DFT results

Q: What does vdW-DF3-opt2 give for tetragonal V5Si3 [#140]?
A: The V/N is 12.8 A^3/atom.
As measured, V5Si3 (I4/mcm) has a volume of 13.21 Å³/atom (diffraction).

Q: What does r²SCAN-L give for alpha-BaZn2As2 [#62]?
A: The V/N is 23.4 A^3/atom.
In experiments on BaZn2As2 (Pnma), the volume is 23.19 Å³/atom (diffraction).

Task: estimate the B3LYP result for orthorhombic Cr7C3.
Answer: V/N 11.2 A^3/atom
Experiment gives it a volume of 9.63 Å³/atom (diffraction).

Q: What does GGA-PBEsol give for Co2TiGa [Fm-3m]?
A: The V/N is 11.9 A^3/atom.
Experiment gives Co2TiGa (Fm-3m) a volume of 12.50 Å³/atom (diffraction).

Q: What does revPBE+D3 give for cubic BN?
A: The V/N is 5.8 A^3/atom.
In experiments on it, the volume is 5.91 Å³/atom (diffraction).

Q: What does r²SCAN+rVV10 give for orthorhombic PrPt [#62]?
A: The V/N is 24.2 A^3/atom.

Task: estimate the r²SCAN0 result for CdCl2-type MnCl2.
Answer: V/N 24.1 A^3/atom

Q: What does r²SCANh give for monoclinic ErCl3 [#12]?
A: The V/N is 31.1 A^3/atom.

Task: estimate the OFR2 result for 1T-VSe2.
Answer: V/N 19.7 A^3/atom

Q: What does RPBE give for GaV4S8 [F-43m]?
A: The V/N is 18.4 A^3/atom.
Experimentally, it has a volume of 17.34 Å³/atom (diffraction).

Q: What does GGA-PBE give for tetragonal NaInTe2 [#140]?
A: The V/N is 32.2 A^3/atom.
As measured, NaInTe2 (I4/mcm) has a volume of 31.53 Å³/atom (diffraction).

Q: What does optB86b-vdW give for B33 HfPt [Cmcm]?
A: The V/N is 18.6 A^3/atom.
Experiment gives HfPt (Pm-3m) a volume of 16.85 Å³/atom (diffraction).

Task: estimate the LDA result for Ba2GdNbO6 [I4/m].
Answer: V/N 14.6 A^3/atom
In experiments on Ba2GdNbO6 (I4/m), the volume is 15.33 Å³/atom (diffraction).

Q: What does r²SCAN+rVV10 give for chalcopyrite CuInS2?
A: The V/N is 20.9 A^3/atom.
In experiments on it, the volume is 21.22 Å³/atom (diffraction).

Task: estimate the vdW-DF3-opt2 result for ErPdBi [F-43m].
Answer: V/N 24.3 A^3/atom

Task: estimate the LAK result for rhombohedral Bi2Te3.
Answer: V/N 39.2 A^3/atom
Experiment gives it a volume of 33.95 Å³/atom (diffraction).